Simulation summary

1. PdHBr4 (space group C2/c): r2SCAN+rVV10 site moments (Pd) 0.54 μB
2. CaNi2O4 (space group Pbcm): r2SCAN+U site moments (Ni) 1.04 μB
3. Cs2KTiF6 (space group Immm): r2SCAN+U site moments (Ti) 0.72 μB
4. CoPt3 (space group P4/mmm): DFT-r2SCAN site moments (Co) 2.26 μB [experiment: CoPt3 (Pm-3m): ordered moment = 1.64 μB (for Co, polarized neutron diffraction)]
5. LaNiRhSbAs (space group P4/nmm): DFT-r2SCAN site moments (Rh) 0.25 μB
6. Na2CeSnCl8 (space group P2/m): r2SCAN+rVV10 site moments (Ce) 0.80 μB, site moments (Sn) 0.17 μB
7. Cu2MnTi3Se8 (space group R-3m): DFT-r2SCAN site moments (Cu) -0.05 μB, site moments (Mn) 4.05 μB, site moments (Ti) 0.30 μB
8. Ag2NiInF8 (space group P2/m): r2SCAN+U site moments (Ag) -0.31 μB, site moments (Ni) 1.70 μB
9. Cs2PuO2Br4 (space group P21/c): r2SCAN+rVV10 site moments (Pu) 1.64 μB, site moments (O) -0.10 μB
10. KCdPuCl6 (space group P-31c): r2SCAN+U site moments (Pu) 4.72 μB
11. Tutton salt Cs2Cr(SO4)2·6H2O: r2SCAN+U site moments (Cr) 3.19 μB
12. FeRuIrGa (space group F-43m): DFT-r2SCAN site moments (Fe) 3.31 μB, site moments (Ru) 0.57 μB, site moments (Ir) 0.39 μB
13. MgZrZn (space group I4mm): DFT-r2SCAN site moments (Zr) 0.29 μB
14. Eu2CuGe4O12 (space group P-1): r2SCAN+U site moments (Eu) 5.93 μB, site moments (Cu) 0.73 μB
15. Fe5Co (space group P4/mmm): DFT-r2SCAN site moments (Co) 1.90 μB
16. Ca4PuTe5 (space group I4/mmm): r2SCAN+rVV10 site moments (Pu) 5.40 μB
17. SrPu(BO3)2 (space group R-3): DFT-r2SCAN site moments (Pu) 3.60 μB
18. Rb3CmO4 (space group P2/c): DFT-r2SCAN site moments (Cm) 5.07 μB
19. ordered Ta0.5Nb0.5Sn2 (space group I4/mcm): DFT-r2SCAN site moments (Ta) 0.30 μB, site moments (Nb) -0.11 μB
20. WFeCo (space group Imma): DFT-r2SCAN site moments (W) 0.04 μB, site moments (Fe) 2.52 μB, site moments (Co) 1.66 μB
21. Th4UO10 (space group R-3m): r2SCAN+U site moments (U) 1.74 μB
22. L12 PdPt3: DFT-r2SCAN site moments (Pd) 0.37 μB, site moments (Pt) 0.29 μB
23. BaCd2F7 (space group I4/mmm): DFT-r2SCAN site moments (Cd) 0.03 μB
24. EuZn2Ge2 (space group I4/mmm): DFT-r2SCAN site moments (Eu) 6.86 μB
25. La3CuSn2 (space group Pnma): DFT-r2SCAN site moments (Cu) 0.05 μB
26. Sr2Ca3As3 (space group P63/mcm): r2SCAN+rVV10 site moments (Ca) 0.06 μB
27. MnCo2GaN (space group P4/mmm): DFT-r2SCAN site moments (Mn) 2.80 μB, site moments (Co) 1.05 μB, site moments (Ga) -0.11 μB
28. half-doped LSMO (space group Imm2): r2SCAN+U site moments (Mn) 3.11 μB
29. Tl3CrBr6 (space group P21/c): r2SCAN+U+rVV10 site moments (Cr) 2.92 μB
30. La3CoGa3Sn2 (space group P-62m): DFT-r2SCAN site moments (La) -0.03 μB, site moments (Co) 1.06 μB
31. Eu3TcO6 (space group R-3): DFT-r2SCAN site moments (Eu) 6.23 μB
32. VMn2Rh (space group P4/mmm): DFT-r2SCAN site moments (V) -2.34 μB, site moments (Mn) 3.40 μB, site moments (Rh) 0.35 μB